First-principles data

Crystal  Space group  System  Theory  Remark  Result  expt.
yttrium gallium aluminum nitride (YGaAlN3)  Cm, #8  uniaxial [100] strain of -1.5%  HSE06@PBE  -  calculated smallest direct gap 3.875 eV  -
orthorhombic FeS2  -  +2% isotropic strain within the (001) plane  DFT (LDA)  doubtful  static dielectric constant 29.1  unstrained FeS2 (Pa-3): static permittivity = 24.11